DFT results

Crystal	Symmetry	Case	Method	Remark	Result	experiment
cubic PuOs₂	No. 227	-	LDA (VWN)	-	magnetization M 1.43 Bohr magnetons per atom	-
tetragonal Mn₄CoNi₁₅	No. 123	-	MACE-MPA-0 (machine-learned potential)	-	bulk modulus K 194 GPa	-
tetragonal Na₂HI	No. 123	-	r2SCAN	-	E_form -0.74 eV/atom	-
tetragonal CaMgGe₂P₄	No. 82	-	DD-RSH-CAM	-	calculated min. direct gap 1.665 eV	-
orthorhombic BeCd₂Te₃	No. 36	constrained to the BeHg₂Te₃ lattice	DD-r²SCANH	-	calculated bandgap 2.49 eV	-
SrPbPCl	Pmm2	-	rVV10	-	minimum optical phonon frequency ω_min at the Γ point (imaginary modes negative) -32.29 1/cm	-
monoclinic Pd₂CuSn₄	No. 12	-	r2SCAN	-	density 8.537 g/cm³; ⟨d_NN⟩ 2.688 Å; lattice parameter a 12.93 Å; lattice parameter b 3.940 Å; cell parameter along the c axis 6.650 Å; angle between the a and c axes of the conventional cell 120.4 °	-
ScAgV2O7	C2	-2.4% uniaxial strain along [100]	PBEsol	-	energy relative to the unstrained structure 1.911 meV atom⁻¹; uniaxial stress (+ tensile, − compressive) -1.732 GPa	-
Pb4Zn2Se5Te	P-3m1	-	LDA	-	E_form -0.42 eV/atom	-
KCd2Hg2Sb3	R-3m	-	PET-MAD-S 1.6 (machine-learned potential)	-	V/N 32.2 Å³ per atom	-
Ge₂Bi₂S₅	-	freestanding sheet, constrained to the Ge₂Bi₂Se₅ lattice	revTPSS	-	hole effective mass m_h* harmonically averaged over directions 0.829 mₑ	-
C6H20Cl2N2O10	C2/c	at 6 GPa	rVV10	-	V/N 7.1 Å³ per atom	C6H20Cl2N2O10 (C2/c) at ambient pressure: volume 8.63 Å³/atom (150 K, diffraction)
monoclinic VNi₂Te₆	No. 12	-	PBEsol+DMFT	-	largest long-lived d-shell local moment in the paramagnetic state 2.045 μB; highest instantaneous on-site magnetic moment of the d electrons 2.552 μB	-
tetragonal Ga₅P₂AsSb₂	No. 119	(001) biaxial strain, ε = -2%	r2SCAN	-	hole effective mass m_h* harmonically averaged over directions 0.136 mₑ; energy relative to the unstrained structure 7.512 meV atom⁻¹; average in-plane stress (σ_xx + σ_yy)/2 (tensile > 0) -2.516 GPa	-
rhombohedral CsBiS₂	No. 160	-	PBEsol	without LO-TO splitting	highest-frequency Γ mode without LO–TO splitting 248 1/cm	-
TiTaO4	I-4m2	-	SCAN	doubtful: it includes the strain energy of another functional's geometry	E_form -3.14 eV/atom	-